r²SCAN+rVV10 gives Cu₂CdGeTe₂S₂ (C2) an average volume per atom of 23.5 Å^3/atom. r²SCAN predicts that La4PtTe3 (Cmmm) has a density of 7.11 g cm⁻³, an E_compound − E_competing phases of 27 meV per atom, a cohesive energy of the solid of 5.20 eV per atom and a density of states at the Fermi energy of 0.67 per eV per atom. r²SCAN+rVV10 gives YGa (R-3m) an average volume per atom of 25.2 Å^3/atom. Experimentally, YGa (Cmcm) has a volume of 23.79 Å³/atom (diffraction). r²SCAN predicts that Bi2InO4F (P4/mmm) has a net magnetization of 0.00 μ_B/atom. r²SCAN predicts that Ba2GeSe4 (P21/m) has a K_0 of 28 GPa. r²SCAN+U gives a (001)-oriented LTO La₂NiO₄ surface (remark: about 2.0 eV less on a face of like energy) an electron affinity at the semilocal level of 2.51 eV and an ionization energy (IE) calculated with a semilocal XC functional of 4.99 eV. r²SCAN predicts that Rh₆CuAl₅ (Cmmm) has a calculated E_gap of 0.00 eV. LDA gives HfPd (Pm-3m) a density of 13.73 g cm⁻³, an E_compound − E_competing phases of 69 meV per atom and a density of states at the Fermi energy of 0.88 per eV per atom. the study of adsorption in HSE06 (starting from r²SCAN+rVV10's structures) predicts that a (12-2)-oriented CsPI₃ surface (P2₁/c) has an adsorption energy E_ads of CO calculated with the HSE06 hybrid functional of -0.05 eV. r²SCAN gives a (11-22)-oriented Sc₅Si₃ surface (P6₃/mcm) a specific surface energy of 1.51 J m-2. r²SCAN+rVV10 gives a (210)-oriented La₂Cu₂Al surface (P4/mbm) a specific surface energy of 1.21 J m-2. r²SCAN gives LiYSiO₄ (P2₁/c) an average volume per atom of 11.9 Å^3/atom. r²SCAN predicts that fcc Ru has a K_0 of 334 GPa. Experimentally, Ru (P63/mmc) has a bulk modulus of 321 GPa. r²SCAN+U predicts that Ni15PdSi8O32 (C2/m) has a calculated E_gap of 1.99 eV. DD-r²SCANH with spin-orbit coupling gives KSn₂Se₄ (Cm) a calculated E_gap of 2.50 eV. r²SCAN+rVV10 predicts that GaSiSb (P-3m1) has a heat of formation of 0.00 eV per atom. r²SCAN predicts that a (010)-oriented BiInS₂ surface (P2₁/m) has an ionization potential (IP) of 4.76 eV. r²SCAN predicts that monoclinic Sr₂ScSbO₆ has a K_0 of 159 GPa. r²SCAN predicts that CaYHfCu₄Ge₄ (Imm2) has an average volume per atom of 16.9 Å^3/atom. r²SCAN predicts that Gd₁₁InAl₂₀O₄₈ (F222) has a heat of formation of -3.45 eV per atom. r²SCAN gives GdNi3AlB (P6/mmm) a K_0 of 152 GPa. HSE predicts that YIn(PO4)2 (I-4m2) has an average volume per atom of 11.5 Å^3/atom. r²SCAN predicts that Ruddlesden-Popper Sr₃Fe₂O₆ (I4/mmm) has an elongation of the crystal's equilibrium form of 1, a particle flatness (Wulff model) of 1.18, a Wulff area fraction of the main facet family of 35 %, a Wulff-shape surface energy Σγ_hkl A_hkl/ΣA_hkl of 0.89 J m-2, a formation energy of a 5-nanometer particle of -2.419 eV per atom and a Wulff shape sphericity Ψ of 0.91. r²SCAN+U+rVV10 predicts that Pb₂Mn₃O₈ (C2/m) has a heat of formation of -1.72 eV per atom. r²SCAN predicts that Fe8Ir (R-3) has a heat of formation of -0.08 eV per atom. r²SCAN+rVV10 predicts that Ge3AsTe4 (Imm2) (remark: with most of the surface rearranged) has an elongation of the crystal's equilibrium form of 1.32, a particle flatness (Wulff model) of 1.034, a Wulff-shape surface energy Σγ_hkl A_hkl/ΣA_hkl of 0.31 J m-2, a formation energy of a 5-nanometer particle of 0.095 eV per atom and a Wulff shape sphericity Ψ of 0.94. r²SCAN+rVV10 gives AgInSeS (Cc) a density of 5.37 g cm⁻³, an E_compound − E_competing phases of 5 meV per atom and a cohesive energy of the solid of 3.42 eV per atom. r²SCAN+rVV10 gives a (211)-oriented Sc₂RuRh surface (Fm-3m) a specific surface energy of 2.45 J m-2. r²SCAN predicts that CaAcZn₂ (Fm-3m) has an average volume per atom of 27.4 Å^3/atom. G0W0 with spin-orbit coupling gives InGaO₃ II a calculated E_gap of 3.72 eV. In the lab, InGaO3 (β-Ga2O3 type, C2/m) shows a band gap of 3.3 eV (approximate). RPBE predicts that a (114)-oriented α-MgPd₃ surface (I4/mmm) (remark: on (114), next to Mg and Pd) has a RPBE activation energy for O₂* dissociation of 0.15 eV, a RPBE transition-state energy for O₂ dissociation of -0.62 eV and an E_ads(dissociated O₂, adjacent fragments, RPBE) of -2.15 eV. RPBE predicts that a (20-1)-oriented Sr₂Cd₃Ga surface (Cm) has an adsorption energy of intact N₂ (RPBE) of -0.13 eV.